DFT results

We ran AM05 on ordered InP<sub>0.4</sub>As<sub>0.6</sub> [I-4m2, #119] and found that its calculated VBM–CBM gap is 0.0 eV. In experiments on InP0.4As0.6 (alloy, F-43m), the band gap is 0.79 eV (film, 77 K, photoluminescence).